Calculated properties

RbNiBO3 in P212121 was studied in r2SCAN, where its net spin moment equals 0.00 Bohr magnetons per atom. Within PBE, ordered GaP0.6As0.4 in R3m (-2.25% isotropic strain within the (0001) plane) is found to have a calculated lowest direct bandgap of 0.901 eV. In the lab, GaP0.6As0.4 (alloy, F-43m) shows a smallest direct gap of 2.16 eV (polycrystal, 1e+17 carriers per cm³, 300 K, electroreflectance). tetragonal PbVO3 was studied in CHGNet 0.3.0 (machine-learned potential) (remark: doubtful: it relaxed to a cell whose proportions differ from the given one's by over 8%), where its cell volume per atom equals 14.8 Å3/atom. In the lab, it shows a volume of 13.45 Å³/atom (90 K, diffraction). Within r2SCAN, ThPt2Ge2 in P4/nmm is found to have a formation enthalpy of -0.99 eV per atom. Within LAK, Pt2NCl in P-4m2 (+1.6% isotropic strain within the (001) plane) is found to have an energy difference ΔE with respect to the unstrained lattice of 3.549 meV/atom and an avg. in-plane stress (+ = tension) of 2.241 GPa. Pd3Ge in Pm-3m was studied in LAK, where its mean Fermi speed equals 2.536 10⁵ m/s. Within PET-OMat-S (machine-learned potential), NiAgSn2Al2 in P-6m2 is found to have an elastic stiffness constant C44 of 7.17 GPa, a Poisson's ratio (Voigt–Reuss–Hill average) of 0.430, a v_L (polycrystal) of 3.475 km s⁻¹, an aggregate shear-wave velocity V_S of 1.214 km s⁻¹ and a Debye temperature from elastic constants of 151.9 K. NbW in Cmmm (ε_[010] = +1.5%, uniaxial) was studied in PBE, where its electronic density of states near the Fermi level (within about 0.2 eV) equals 0.659 states/eV per atom, its mean Fermi speed equals 7.192 10⁵ m/s, its energy difference ΔE with respect to the unstrained lattice equals 1.746 meV/atom and its σ_uniaxial (tensile > 0) equals 2.239 GPa.